ordered Cd₀.₆Hg₀.₂Mg₀.₂Se (Cm) was studied in GGA-PBE, where its computed electronic band gap equals 0.51 eV.
Within GGA-PBE, B2 IrGa is found to have a mean atomic volume of 14.3 A^3/atom. When it is measured, the volume is 13.55 Å³/atom (diffraction).
Within GGA-PBE, CdZn₅ (P-6m2) is found to have an average DOS within approximately ±0.4 eV of the Fermi level of 0.287 states/eV per atom.
Within B3LYP, a neutral O vacancy (site 3 of 3) in Ta2O5 (Pbam) (28-atom cell) is found to have a computed largest gap near E_F of 2.511 eV and a computed E_gap (HOMO-LUMO) of 2.414 eV. Measurements on undoped Ta2O5 (phase not stated) find a band gap of 4.0 eV (approximate).
Within r2SCAN+rVV10, TaMoN2 (P-6m2) is found to have an average DOS within approximately ±0.4 eV of the Fermi level of 0.419 states/eV per atom.
the (010) Cd₅HgS₆ surface (Cm) (18.9 Å film) was studied in GGA-PBE, where its E_surf equals 0.34 J/m2.
the (0001) t-Te surface (17.9 Å film) was studied in GGA-PBE, where its average nearest-neighbor distance ⟨d_NN⟩ equals 2.853 Å, its film thickness (nucleus to nucleus) equals 15.18 Å and its separation of the closest pair of atoms equals 2.772 Å.
Within GGA-PBEsol, V_Si× (site 2 of 2) in ScSi₂NbO₈ (I-4m2) (36-atom cell) is found to have an average outward displacement of the defect's nearest neighbors of -0.291 Å and a maximum host-atom displacement Δr_max of 0.619 Å.